Simulation summary

We ran HISS on ordered Ga₁.₅Al₀.₅NSb in R3m and found that its volume is 18.8 A^3/atom.
We ran r2SCAN+SOC on PdGe in P2₁3 and found that its electronic density of states near the Fermi level (within about 0.2 eV) is 0.305 states/eV per atom.
When ScPtCoIn in F4̄3m is calculated with DFT (PBEsol), the formation energy from the elements is -0.60 eV atom⁻¹.
When CaB₂S₄ in Cccm is calculated with HSE06 hybrid DFT (remark: doubtful), the directional harmonic mean hole mass ⟨1/m_h*⟩⁻¹ is 0.612 m₀.
We ran PET-OMat-S (machine-learned potential) on RbLaSSe in R3m and found that its volume is 32.9 A^3/atom.
We ran DFT (PBEsol) on Ba₂SrCaCu in P4/mmm (using the Ba₂SrCaAg cell parameters) and found that its electronic density of states near the Fermi level (within about 0.2 eV) is 0.950 states/eV per atom, its intraband plasma frequency ω_p (isotropic average) is 2.276 eV, its intraband plasma frequency ω_p (E ∥ ab) is 2.302 eV, its c-axis Drude plasma frequency is 2.222 eV, its direction-averaged ρλ is 36.49 10⁻¹⁶ Ω m² and its bulk resistivity × MFP, basal plane is 36.86 10⁻¹⁶ Ω m².
When 1T-TaSe2 in P-3m1 is calculated with HSE06+D3(BJ) (remark: without LO-TO splitting), the ω_max(Γ) is 289 cm-1.
We ran TPSS on InAuSb₂ in P4̄m2 and found that its electronic density of states near the Fermi level (within about 0.2 eV) is 0.494 states/eV per atom.
When Zr3MoC2N2 in P-6m2 is calculated with r2SCAN-L, the volume is 11.8 A^3/atom.
When BBr3 in P63/m (at 1 GPa) is calculated with vdW-DF-cx, the volume is 25.5 A^3/atom. As measured, BBr3 (P63/m) at ambient pressure has a volume of 30.65 Å³/atom (diffraction).
We ran HSE06 hybrid DFT on PdCu₄Sn in F4̄3m and found that its calculated energy gap is 0.00 eV.
When VRu₂Zn in P4/mmm (-0.5% uniaxial strain parallel to [110]) is calculated with HSE03 (remark: without LO-TO splitting), the ω_max(Γ) is 296 cm-1.
We ran DFT (PBEsol) on SrLa₂Cu in P4mm and found that its c13 is 16.88 GPa, its c33 is 41.47 GPa, its c44 is 18.02 GPa, its intraband plasma frequency ω_p (isotropic average) is 3.356 eV, its intraband plasma frequency ω_p (E ∥ ab) is 3.473 eV and its c-axis Drude plasma frequency is 3.110 eV.
We ran HSEsol on NbSe₄ in P4/mcc and found that its electronic density of states near the Fermi level (within about 0.2 eV) is 0.178 states/eV per atom.
When ordered Cd₀.₂₅Zn₀.₇₅WO₄ in P2 (using the MgZn₃W₄O₁₆ cell parameters) is calculated with DFT (PBEsol) (remark: without LO-TO splitting), the ω_max(Γ) is 900 cm-1.
We ran TASK on ordered YAgTe₁.₅Se₀.₅ in Cm and found that its effective mass of electrons is 0.53 m₀.